Computed values

compound  symmetry  case  theory  remark  result  experiment
GeSnTe2  P2_1/m  -  rev-vdW-DF2  -  calculated E_g (direct) 0.316 eV  -
MgGeN2  R3m  -  GGA-PBE  without LO-TO splitting  maximum zone-center phonon frequency (no LO-TO splitting) 797 cm-1  -
COW2  P-6m2  lattice parameters set to Nb2CO values  r²SCAN  -  electronic DOS in a window of about ±0.2 eV centered on the Fermi energy 0.410 states/eV per atom; Fermi-surface average of v_F 5.741 10⁵ m/s  -
AlBN2  P3m1  external pressure of 8 GPa  LDA  -  calculated E_gap 4.0 eV  -
GaBN2  P3m1  -  MACE-MPA-0 (machine-learned potential)  -  bulk modulus 234 GPa  -
Co4Fe3Ni  Amm2  -  PW91  -  magnetization M 1.8 Bohr magnetons per atom  -
Sn2GeSi  R3m  +3.6% biaxial strain in the (0001) plane  GGA-PBEsol  -  calculated E_gap 0.0 eV  -
MgO6Sn5  P4mm  biaxial ε_∥ = -1.5%, (001) plane  PBE+D3(BJ)  doubtful: the gap is so narrow that the bands may be inverted  electron band mass 0.35 m_0  -
Mn3S2Te  P3m1  -  HSE  not the ground state  maximum local spin moment 4.415 μ_B  -
CuFeLi4O4  P2/m  -  MACE-MPA-0 (machine-learned potential)  -  lowest zone-center optical phonon frequency (negative if imaginary) 96.64 cm-1  -
Br4Cl2Rb2Sn  I4/mmm  -  GGA-PBEsol  -  a-axis length 7.444 Å; unit-cell parameter c 10.36 Å; D_calc 3.936 g/cc; nearest-neighbor distance averaged over all atoms 2.800 Å  -
CoHfNiSi2  I-4m2  biaxial ε_∥ = -0.8%, (001) plane  r²SCAN  -  electronic DOS in a window of about ±0.2 eV centered on the Fermi energy 0.689 states/eV per atom; E_strained − E_unstrained 1.458 meV/atom; average in-plane normal stress (+ tensile, − compressive) -2.352 GPa  -
GaN  -  -  r²SCAN  -  θ_D from elastic constants 632.1 K  Debye temperature = 600 K (298 K)
TiTa5Al2C4  P3m1  -  PET-MAD-S 1.6 (machine-learned potential)  without LO-TO splitting  maximum zone-center phonon frequency (no LO-TO splitting) 662 cm-1  -
Al2B3N5  R3m  -  r²SCAN  -  ΔE_f -1.1 eV atom⁻¹  -
Na2S4SiSr  I-4  -  r²SCAN  -  volume 25 Å³/atom  -
CdP4  P21/c  -  PET-MAD-S 1.6 (machine-learned potential)  -  ΔE_f -0.1 eV atom⁻¹  -
AlAsMg10  Amm2  -  RPBE  -  calculated E_gap 0.0 eV  -
NbO4W  Cmmm  uniaxial [100] strain of -2.4%  GGA-PBE  doubtful: the average over energy may be far from the value at the Fermi level itself, and can even change the other way  electronic DOS in a window of about ±0.2 eV centered on the Fermi energy 0.496 states/eV per atom  -
GaN2Sc  Imma  -  revPBE  doubtful: it includes the strain energy of another functional's geometry  ΔE_f -0.9 eV atom⁻¹  -
chalcopyrite MgSiN2  I-42d  -1.2% biaxial strain in the (001) plane  r²SCAN  without LO-TO splitting  maximum zone-center phonon frequency (no LO-TO splitting) 892 cm-1  unstrained MgSiN2 (wurtzite-derived orthorhombic, Pna21): highest zone-centre phonon = 1026 cm⁻¹ (powder, Raman)
marcasite-type FeSe2  Pnnm  +2% biaxial strain in the (010) plane  GGA-PBE  -  a-axis length 4.905 Å; cell length b 5.755 Å; unit-cell parameter c 3.678 Å; D_calc 6.840 g/cc; nearest-neighbor distance averaged over all atoms 2.378 Å; distance from selenium to the closest atom in its first coordination shell 2.378 Å  FeSe2 (Pnnm): a = 4.788, b = 5.778, c = 3.582 Å (198 K, diffraction, on the paper's own axes); unstrained FeSe2 (ferroselite, Pnnm): density = 7.134 g/cm³ (298 K, X-ray cell volume)
Cs2LiGaI6  P4/mmm  -  SevenNet-l3i5 (machine-learned potential)  -  volume 42 Å³/atom  -
SiO2  P6222  -  HSE  -  calculated E_gap 7.4 eV  SiO2 (amorphous, fused silica): band gap = 9.0 eV (298 K)
Be2InN2Cl  P-6m2  -  MS2  -  volume 11 Å³/atom  -
AlCu2InO4  C2/m  -  GGA-PBE  without LO-TO splitting  maximum zone-center phonon frequency (no LO-TO splitting) 680 cm-1  -
Ta2Nb3P5  R-3m  -  PET-OMAD-S (machine-learned potential)  -  ΔE_f -0.6 eV atom⁻¹  -
AlN2Sc  R-3m  +2% biaxial (11-20) strain at constant perpendicular cell length  TPSS  doubtful  electron band mass 0.38 m_0  -
MgSe2Zn  P6_3mc  -  GLLB-SC  -  calculated E_gap 2.8 eV  -
Sb  Im-3m  -  PBE+SOC  -  electronic DOS in a window of about ±0.2 eV centered on the Fermi energy 0.636 states/eV per atom  -
InGa2Al2P5  R3m  -  GGA-PBEsol  -  electron band mass 0.38 m_0  -
Ni  -  -  SCAN  -  magnetization M 0.8 Bohr magnetons per atom  saturation moment per atom = 0.606 μB (extrapolated to 0 K)